DFT results

Q: What does r²SCAN give for Zn4SeTe3 (P-4m2)?
A: The electron band mass is 0.12 m_0.

Q: What does PBE0 give for CuAgCl2 (P-4m2) (at p = 2 GPa)?
A: The calculated direct band gap is 2.766 eV.

Task: estimate the PET-OMat-S+D3(BJ) (machine-learned potential) result for Al2TeSe (R3m) (remark: without LO-TO splitting).
Answer: highest-frequency Γ mode without LO–TO splitting 443 cm^-1

Task: estimate the r²SCAN+SOC result for GeHgSTe (P4/mmm).
Answer: volume per atom 24 Å3/atom

Task: estimate the rev-vdW-DF2 result for GePb2C2 (R3m).
Answer: volume per atom 19 Å3/atom

Task: estimate the MACE-MPA-0 (machine-learned potential) result for ZrTaCSi (R3m).
Answer: formation energy from the elements -0.6 eV per atom

Q: What does rev-vdW-DF2 give for NbSnSe2Te2 (P2/m) ((001)-plane biaxial strain: -4.5%, cell clamped out of plane)?
A: The DOS within ~0.2 eV of EF is 0.430 states/eV per atom, the total energy per atom referenced to zero strain is 33.78 meV atom⁻¹ and the mean in-plane normal stress in the tension-positive convention is -4.913 GPa.

Task: estimate the LDA result for In2GaAlN4 (P3m1).
Answer: calculated direct band gap 0.543 eV

Task: estimate the PW91 result for BaPdZnAs2 (C2/m) (remark: doubtful: it includes the strain energy of another functional's geometry).
Answer: formation energy from the elements -0.7 eV per atom

Task: estimate the r²SCAN+rVV10 result for CoPtNi6Si8 (Pm).
Answer: DOS within ~0.4 eV of EF 0.260 states/eV per atom

Q: What does PBE+D3(BJ) give for MoSTe (P3m1) ((0001) plane strained biaxially by +1.6%)?
A: The cell parameter a is 3.373 Å, the c-axis length is 25.55 Å, the density is 6.745 g/cm3, the average nearest-neighbour interatomic distance is 2.549 Å, the shortest Mo–X distance (X in the first shell) is 2.426 Å and the longest Mo bond length in the first coordination shell is 2.720 Å.

Q: What does PBE+D3(BJ) give for Ag5CuSn2 (Pm) (+3.38% shear strain between [001] and [010])?
A: The calculated energy band gap is 0.0 eV.

Task: estimate the PBE+D3 result for Nowotny–Juza lithium zinc nitride ((110) plane strained biaxially by -0.8%).
Answer: volume per atom 10 Å3/atom
In the lab, unstrained LiZnN (F-43m) shows a volume of 9.67 Å³/atom (diffraction).

Q: What does revPBE+D3(BJ) give for ZnPb3O4 (P4mm)?
A: The volume per atom is 18 Å3/atom.

Task: estimate the LDA result for TiWS3Se (P3m1) (remark: doubtful).
Answer: DOS within ~0.2 eV of EF 0.219 states/eV per atom

Task: estimate the LDA result for δ-titanium hydride (Fm-3m) (+2.4% strain along the [111] axis, no transverse cell relaxation) (remark: without LO-TO splitting).
Answer: highest-frequency Γ mode without LO–TO splitting 1331 cm^-1

Task: estimate the r²SCAN+D3(BJ) result for HfZrCl8 (P2) (+0.75% biaxial strain in the (001) plane).
Answer: total energy per atom referenced to zero strain 0.097 meV atom⁻¹ and mean in-plane normal stress in the tension-positive convention 0.276 GPa

Task: estimate the GGA-PBE result for InGa2AlSb4 (Pm).
Answer: formation energy from the elements -0.1 eV per atom

Task: estimate the r²SCAN result for Sr4MnFeO6 (Cc).
Answer: largest local spin magnetic moment μ_spin 4.230 μ_B

Task: estimate the LDA result for Sc2AlN3 (Immm).
Answer: hole conductivity effective mass (directional harmonic mean) 0.394 m_0

Q: What does rigid-ion Morse (force field) give for GeSiO4 (P321) ((0001) plane strained biaxially by -0.8%)?
A: The total energy per atom referenced to zero strain is 0.997 meV atom⁻¹ and the mean in-plane normal stress in the tension-positive convention is -1.119 GPa.

Task: estimate the GGA-PBE result for FeCo2NiB2 (Fmm2) (-3% biaxial strain in the (100) plane, other dimensions held).
Answer: DOS within ~0.2 eV of EF 0.923 states/eV per atom, spin polarization P close to the Fermi level -45.99 % and largest local spin magnetic moment μ_spin 1.647 μ_B

Task: estimate the GGA-PBE result for an isolated sheet of TaWS4 (lattice fixed to that of TaWSe4).
Answer: DOS within ~0.2 eV of EF 0.348 states/eV per atom

Q: What does GGA-PBE give for WN (tungsten mononitride) (C2/m)?
A: The formation energy from the elements is -0.3 eV per atom.
Experiment gives WN (phase not stated) a formation enthalpy of -24 kJ/mol, or -0.124 eV/atom.